DFT results

trigonal B3 P1 Sb2 (No. 156), neutral phosphorus vacancy, 54-atom supercell under +1% (0001) biaxial strain ({111} of the parent cubic lattice) | PBEsol (remark: doubtful: the moment doesn't fit the electron count, so bands are partly filled on this k-mesh) | net spin moment of the cell: 0.778 μB | largest spin moment on one atom: 0.098 μB
AlN (Fm-3m), (001) surface, 16.2 Å film | PBE | electron affinity: 1.36 eV; vs expt.: AlN (P63mc): electron affinity = 1.9 eV
rhombohedral Ga1 O3 Sc1 (No. 148) | PBEsol | theoretical band gap: 4.04 eV
hexagonal Hf1 N4 Nb1 Zr2 (No. 187), boron incorporated on the nitrogen sublattice (next to 3 Nb and 3 Zr), 1 in every 16 substituted | MACE-MPA-0 (machine-learned potential) | substitution energy: 1.95 eV
monoclinic Ga1 In1 Se1 Te1 (No. 8), 2D slab, N = 3 layers | PET-OMat-S+D3(BJ) (machine-learned potential) | cleavage energy: 0.29 J/m2
orthorhombic ordered Ge₀.₅Si₀.₅O₂(100) slab (No. 65), thickness t = 15.3 Å | rSCAN | electron affinity: 5.32 eV
rock-salt YSb(001) slab, thickness t = 9.2 Å | PBEsol | mean distance to the nearest neighbour: 3.011 Å | distance between the film's outermost nuclei: 6.305 Å | shortest distance between two atoms: 2.960 Å
monoclinic Cd1 H4 Mg1 O4 (No. 12) | SevenNet-l3i5+D3(BJ) (machine-learned potential) | shear modulus (Hill average): 32.71 GPa | Young's modulus (Hill average): 82.94 GPa | highest zone-centre vibration of the computed cell: 3742 cm⁻¹ | energy of mixing from H2CdO2 and H2MgO2 in the P-3m1 structure: 12.62 meV/atom | Poisson's ratio (Hill average): 0.268
CuAl2-type Fe₂B(101) slab, thickness t = 4.8 Å | PBEsol | work function: 4.44 eV; vs expt.: Fe2B (I4/mcm): work function = 3.3 eV
NaTiO2 (R3m), Pb substituting for Ti, 1 in 7 | LDA (remark: doubtful: it includes the strain energy of another functional's geometry) | substitution energy: 6.17 eV
CeHfO4 (C2/c) | HSEsol (remark: doubtful: the step to a band edge, which was taken from another method's bands, may not hold here) | theoretical widest gap near the Fermi level: 3.617 eV | theoretical gap between filled and empty levels: 3.617 eV
zinc-blende GaAs(110) slab, thickness t = 4.0 Å | SCAN | theoretical smallest direct gap: 2.001 eV; vs expt.: bulk GaAs (sphalerite, F-43m): band gap = 1.42 eV (298 K)
cubic Ca1 F6 Mg1 Rb2 (No. 225) | PBE | static permittivity: 8.2
monoclinic Bi1 Ni3 Sn3(010) slab (No. 8), thickness t = 10.2 Å | MACE-MPA-0 (machine-learned potential) | surface energy: 0.87 J/m2
rhombohedral Br1 Cl1 N2 Ti2 (No. 160), 2D slab, 1 monolayer | PBE+D3(BJ) | cleavage energy: 0.34 J/m2
stishovite (SiO₂) | PBE0@PBE | theoretical smallest direct gap: 7.900 eV; vs expt.: optical gap = 8.75 eV (single crystal, 290 K, optical absorption threshold)